Calculated properties

crystal & symmetry & system & theory & remark & ionization energy [eV] & expt. \\
\hline
ClIRb2(110) slab & P4/mmm & d_slab = 5.8 Å & r²SCAN & - & 5.60 & - \\
zinc-blende InSb & F-43m & (110) surface, 4.6 Å film & rev-vdW-DF2 & - & 4.92 & ionisation energy = 4.77 eV (single crystal, (110) face, photoelectric threshold) \\
BaCl2 & - & (001) film, about 9 Å thick, with Br for the outermost Cl & optB88-vdW & - & 7.04 & - \\
CdHg2Mg2S5(100) slab & I-4m2 & d_slab = 6.1 Å & LDA & doubtful: the cells may differ in a second way, such as a distortion that only some of them made, so their differences needn't come from the stated change & 5.88 & - \\
rock-salt CsCl & Fm-3m & (001) surface, 3.5 Å film & GGA-PBE & - & 5.63 & CsCl (Pm-3m): ionisation energy = 7.71 eV (photoelectric threshold) \\
MgO2Zn(11-20) slab & P3m1 & d_slab = 8.2 Å & PBEsol+D3(BJ) & - & 5.63 & - \\
MoWTe4 & C2/m & sheet, 1 layer & LDA & - & 5.11 & - \\
alpha-Ge(001) slab & - & 9.9-Å-thick slab passivated with hydrogen & GGA-PBEsol & - & 4.71 & - \\
Bi2GeTe4 & R3m & 2D form, 2 ML & r²SCAN & doubtful & 4.23 & - \\
β-Ga2O3(100) slab & C2/m & d_slab = 12.1 Å & GGA-PBE & - & 7.03 & - \\
Ga2SeTe & P-3m1 & 2D form, 4 ML & r2SCAN+D3(BJ) & - & 4.97 & - \\
S3Sb2 & R-3m & 2D form, 2 ML & PBE+D3(BJ) & - & 5.59 & - \\
MgSn5O6 & Pmm2 & sheet, 1 layer & PBE+D3(BJ) & doubtful & 4.97 & - \\
GeO4Si(110) slab & C2221 & d_slab = 5.0 Å & PBE0@PBE & - & 10.21 & - \\
zinc-blende SiGe & F-43m & (110) surface, 7.9 Å film, hydrogen-capped & GGA-PBEsol & - & 4.56 & - \\
low quartz (O2Si) & - & (0001) face, d_slab = 9.1 Å & HSE & - & 9.60 & O2Si (amorphous): ionisation energy = 9.4 eV \\
Sb2Te3 & R-3m & 2D form, 2 ML & PBEsol+D3(BJ) & - & 4.54 & - \\
InLiTe2(11-20) slab & P3m1 & d_slab = 9.0 Å & GGA-PBEsol & - & 5.55 & - \\
BiSb3Te6 & Cm & sheet, 1 layer & HSE & - & 5.25 & - \\
C2HfSi(11-20) slab & R3m & d_slab = 5.0 Å & GGA-PBE & - & 3.68 & - \\
GaInN2 & - & thin film exposing the (11-20) face, ~8 Å thick, indexed on the ordered crystal's axes, outermost In replaced by Al & rSCAN & - & 5.80 & - \\
F2HNa3(001) slab & C2/m & d_slab = 12.7 Å & GGA-PBE & - & 4.65 & - \\
HgPbTe2 & P3m1 & 2D form, 2 ML & r2SCAN+D3(BJ) & - & 5.43 & - \\
Al2AsP(11-20) slab & R3m & d_slab = 3.9 Å & PBE+D4 & - & 5.77 & - \\
Ga2PSb & - & thin film exposing the (11-20) face, film thickness ~8 Å, {110}-oriented with respect to the parent cubic axes, As in place of the outermost Sb & LDA & - & 5.20 & - \\
KLuS2(11-20) slab & R-3m & d_slab = 8.0 Å & GGA-PBE & - & 4.73 & - \\
O2Ti(001) slab & Pnma & d_slab = 9.0 Å & GGA-PBEsol & - & 6.65 & O2Ti (P42/mnm): ionisation energy = 7.57 eV (single crystal, (001) face, UPS work function plus XPS valence-band edge) \\
Al3As5Ga2 & - & thin film exposing the (100) face, approx. thickness: 8 Å, orientation: {110} (parent cubic basis) & GGA-PBE & - & 5.20 & - \\
delafossite CuO2Y(11-20) slab & R-3m & d_slab = 3.5 Å & GGA-PBEsol & - & 4.79 & - \\
HfSSe & P3m1 & 2D form, 5 ML & MS2 & doubtful & 5.86 & - \\
Cd3Se2Te(10-10) slab & P63mc & d_slab = 3.8 Å & PBE+D3(BJ) & - & 5.33 & - \\
Ga2SSe & P63mc & 2D form, 1L nanosheet & GGA-PBE & doubtful & 6.19 & - \\